DFT results

Task: estimate the CHGNet 0.3.0 (machine-learned potential) result for lead tungsten rhenium oxide (Pb2WReO6) (Fm-3m).
Answer: lowest zone-center optical phonon frequency (negative if imaginary) -170.7 cm⁻¹

Task: estimate the GGA-PBE result for yttrium scandium indium nitride (YSc2In2N5) (P1) (remark: doubtful: it includes the strain energy of another functional's geometry).
Answer: energy relative to the ordered C2/m structure 4.765 meV/atom

Q: What does SevenNet-0 (machine-learned potential) give for sodium tantalum niobium oxide (Na2TaNbO6) (R-3) (remark: without LO-TO splitting)?
A: The maximum zone-center phonon frequency (no LO-TO splitting) is 899 cm⁻¹.

Task: estimate the AM05 result for NaSn3 (Pm-3m).
Answer: polycrystalline longitudinal sound velocity 3.022 km/s, v_t (polycrystal) 1.403 km/s and Debye temperature from elastic wave velocities 158.8 K

Q: What does r2SCAN+D3(BJ) give for tetragonal BiOBr (P4/nmm) (-0.75% uniaxial deformation along [100])?
A: The lattice constant c is 8.194 Å, the ρ_calc is 8.066 g/cm3, the avg. NN distance r_NN is 2.603 Å, the minimum first-shell distance around O is 2.318 Å, the maximum first-shell O–neighbour separation r_max is 2.329 Å and the mean lateral strain ε_lat is 0.321 %.
Experimentally, unstrained BiOBr (P4/nmm) has a = 3.916, c = 8.077 Å (diffraction). Experimentally, unstrained BiOBr (tetragonal, P4/nmm) has a density of 8.08 g/cm³ (298 K).

Q: What does r²SCAN give for B3Al2As5 (C2)?
A: The calculated minimum direct energy gap is 1.944 eV.

Q: What does GGA-PBE give for barium strontium titanium oxide (BaSrTi2O6) (P4/mmm) (at 3 GPa)?
A: The electron band mass is 0.58 m₀.

Q: What does GGA-PBE give for niobium titanium molybdenum oxide (Nb2TiMoO8) (Pmmm)?
A: The mean density of states in a window of roughly ±0.4 eV centred on E_F is 0.490 states/eV per atom, the spin polarization around the Fermi energy is 16.12 % and the maximum site-projected spin moment is 0.672 Bohr magnetons.

Task: estimate the GGA-PBE result for CuGaSSe (Cc) (-2.4% biaxial strain parallel to (100)).
Answer: unit-cell parameter a 7.863 Å, cell length b 7.649 Å, lattice constant c 6.561 Å, ρ_calc 4.972 g/cm3, avg. NN distance r_NN 2.328 Å and minimum first-shell distance around Se 2.426 Å

Q: What does GGA-PBEsol give for titanium tungsten arsenide (TiWAs2) (Imm2) (+0.5% biaxial strain parallel to (010))?
A: The lowest zone-center optical phonon frequency (negative if imaginary) is 138.8 cm⁻¹.

Q: What does GGA-PBEsol give for cadmium mercury zinc telluride (CdHgZnTe3) (Imm2) (-3% biaxial strain parallel to (001)) (remark: doubtful: the gap is so narrow that the bands may be inverted)?
A: The m_h* (harmonic average over directions) is 0.064 m₀.

Q: What does HSE06@PBE give for Ge2CO6 (C2) (+1.6% biaxial strain parallel to (001), zero out-of-plane strain)?
A: The calculated minimum direct energy gap is 5.656 eV.